Simulation summary

crystal  symmetry  case  functional  result  experimental value
Cu3AsTe2Se2  C2  -  r²SCAN  lattice constant a 12.79 Å; lattice constant b 5.776 Å; lattice constant c 5.778 Å; density 5.904 g/cm³; mean distance to the nearest neighbour 2.437 Å; β of the conventional cell 116.5 °  -
Si$_3$P$_4$  P31c  -  r²SCAN  lattice constant a 9.683 Å; lattice constant c 7.061 Å; density 2.412 g/cm³; mean distance to the nearest neighbour 2.229 Å; mean distance from Si to its 4 nearest neighbours 2.247 Å  -
HfSSe  P-3m1  -  r²SCAN+rVV10  lattice constant a 3.690 Å; lattice constant c 12.10 Å; density 6.740 g/cm³; mean distance to the nearest neighbour 2.584 Å  a = 3.694 Å (CdI2 type)
alpha-KrF2  I4/mmm  at 6 GPa  HSE06+D3  lattice constant a 3.796 Å; lattice constant c 6.326 Å; density 4.438 g/cm³; mean distance to the nearest neighbour 1.868 Å; shortest distance from Kr to its first shell of neighbours 1.868 Å; longest distance from Kr to its first shell of neighbours 1.868 Å  KrF2 (I4/mmm) at ambient pressure: a = 4.179, c = 6.489 Å (single crystal, 148 K, single-crystal X-ray diffraction); KrF2 (solid) at ambient pressure: density 3.22 g/cm³
LaFe2C2  I4/mmm  +4.5% biaxial strain in the (001) plane  r²SCAN  lattice constant a 3.595 Å; lattice constant c 9.955 Å; density 7.088 g/cm³; mean distance to the nearest neighbour 2.171 Å; shortest distance from C to its first shell of neighbours 1.947 Å; longest distance from C to its first shell of neighbours 1.947 Å  -
MgZn$_3$S$_4$  P$\bar{4}$3m  -  r²SCAN  lattice constant a 5.454 Å; density 3.569 g/cm³; mean distance to the nearest neighbour 2.353 Å; shortest distance from S to its first shell of neighbours 2.343 Å; longest distance from S to its first shell of neighbours 2.419 Å  -
PdPtSn2S8  P-1  +3.6% biaxial strain in the (100) plane  r²SCAN+D3(BJ)  lattice constant a 5.809 Å; lattice constant b 7.431 Å; lattice constant c 7.432 Å; density 5.111 g/cm³; mean distance to the nearest neighbour 2.445 Å; shortest distance from S to its first shell of neighbours 2.404 Å  -
pilsenite (Bi$_4$Te$_3$)  -  at 1.5 GPa  r²SCAN+D3(BJ)  lattice constant a 4.409 Å; lattice constant c 41.81 Å; density 8.628 g/cm³; mean distance to the nearest neighbour 3.075 Å; mean distance from the Bi site to its first shell of neighbours 3.105 Å  Bi4Te3 (laitakarite type, R-3m) at ambient pressure: a = 4.43, c = 41.87 Å; Bi4Te3 (pilsenite, R-3m) at ambient pressure: density 8.45 g/cm³
Rb2CdZnF6  Fm-3m  -  r²SCAN  lattice constant a 8.525 Å; density 4.961 g/cm³; mean distance to the nearest neighbour 2.251 Å  -
scandium(III) telluride  C2/c  at 6 GPa  r²SCAN  lattice constant a 6.923 Å; lattice constant b 12.01 Å; lattice constant c 6.892 Å; density 5.807 g/cm³; mean distance to the nearest neighbour 2.828 Å; shortest distance from Te to its first shell of neighbours 2.818 Å  Sc2Te3 (hexagonal) at ambient pressure: density 5.29 g/cm³ (298 K)
ZnN$_6$  P2$_1$/c  +1% biaxial strain in the (100) plane  r²SCAN+D3(BJ)  lattice constant a 3.432 Å; lattice constant b 16.27 Å; lattice constant c 7.383 Å; density 2.597 g/cm³; mean distance to the nearest neighbour 1.278 Å; shortest distance from Zn to its first shell of neighbours 1.976 Å  ZnN6 (P21/c): a = 3.459, b = 16.261 Å (experimental cell quoted from ICSD 430428, on the paper's own axes)
RbLaO$_2$  R$\bar{3}$m  -  PBEsol  lattice constant a 3.711 Å; lattice constant c 19.41 Å; density 5.518 g/cm³; mean distance to the nearest neighbour 2.576 Å  a = 3.739, c = 19.64 Å (diffraction)